{"formula": "BaSrTi2O6", "sg": "Fm-3m, no. 225", "case": "pressure: 20 GPa", "xc": "r2SCAN", "volume [Å³ per atom]": 11}
{"formula": "Mg5CdO6", "sg": "Cm, no. 8", "xc": "SevenNet-0 (machine-learned potential)", "volume [Å³ per atom]": 12}
{"formula": "LuTaO4", "sg": "P2/c, no. 13", "xc": "r2SCAN+D3(BJ)-ATM", "volume [Å³ per atom]": 12, "observed": "volume 11.92 Å³/atom (diffraction)"}
{"formula": "AgIn2", "sg": "Fm-3m, no. 225", "xc": "LAK", "volume [Å³ per atom]": 27, "observed": "AgIn2 (I4/mcm): volume 22.17 Å³/atom (diffraction)"}
{"formula": "InGa2Bi3", "sg": "I-4m2, no. 119", "case": "+1% biaxial strain parallel to (001)", "xc": "PET-OMAD-S (machine-learned potential)", "volume [Å³ per atom]": 34}
{"formula": "MgZnO2", "sg": "R-3m", "case": "-4.5% biaxial strain in the (0001) plane", "xc": "PBEsol+U", "volume [Å³ per atom]": 9}
{"formula": "Si2CGe", "sg": "P3m1, no. 156", "xc": "PBE", "volume [Å³ per atom]": 15}
{"formula": "In3P2As", "sg": "Imm2, no. 44", "xc": "PBEsol", "volume [Å³ per atom]": 26}
{"formula": "PrNiIn3Sn", "sg": "Cmcm", "xc": "PBE", "volume [Å³ per atom]": 23}
{"formula": "Li7Sn2", "sg": "Cmmm, no. 65", "xc": "AM05", "volume [Å³ per atom]": 18, "observed": "volume 17.84 Å³/atom (diffraction)"}
{"formula": "NaAgSe", "sg": "I4/mmm, no. 139", "xc": "MACE-MPA-0 (machine-learned potential)", "volume [Å³ per atom]": 32}
{"formula": "MoSSe", "sg": "P-6m2, no. 187", "case": "+1% biaxial strain parallel to (0001)", "xc": "vdW-DF-C09", "volume [Å³ per atom]": 19}
{"formula": "InSbSeTe2", "sg": "Imm2, no. 44", "xc": "SevenNet-l3i5 (machine-learned potential)", "volume [Å³ per atom]": 30}
{"formula": "Hf3ZrO8", "sg": "Amm2", "xc": "PET-OMAD-S (machine-learned potential)", "volume [Å³ per atom]": 11}
{"formula": "SnGeGaSb3Te8", "sg": "Pm, no. 6", "case": "uniaxially strained by +1.2% along [010]", "xc": "LDA", "volume [Å³ per atom]": 29}
{"formula": "Zr2Ti2CN3", "sg": "R-3m, no. 166", "case": "-0.75% biaxial strain parallel to (0001)", "xc": "r2SCAN", "volume [Å³ per atom]": 11}
{"formula": "NaLi2F3", "sg": "Immm, no. 71", "xc": "SevenNet-l3i5 (machine-learned potential)", "volume [Å³ per atom]": 10}
{"formula": "CoNi2Ge6", "sg": "I4/mmm", "case": "+0.5% biaxial strain in the (001) plane", "xc": "PBEsol", "volume [Å³ per atom]": 16}
{"formula": "PtRh2Ni3Al6", "sg": "Pmm2, no. 25", "xc": "PBEsol", "volume [Å³ per atom]": 13}
{"formula": "InNbS4", "sg": "R-3m, no. 166", "case": "pressure: 5 GPa", "xc": "LDA", "volume [Å³ per atom]": 18}
{"formula": "NbVC", "sg": "P3m1, no. 156", "case": "+3% biaxial strain parallel to (11-20)", "xc": "PBEsol", "volume [Å³ per atom]": 13}
{"formula": "Ga6Se7", "sg": "P21/m, no. 11", "xc": "LDA", "volume [Å³ per atom]": 21}
{"formula": "La2TiRuO6", "sg": "P4/mmm", "case": "at 8 GPa", "xc": "r2SCAN", "volume [Å³ per atom]": 12}
{"formula": "PbMgSSe", "sg": "Pmm2, no. 25", "xc": "PBE", "volume [Å³ per atom]": 27}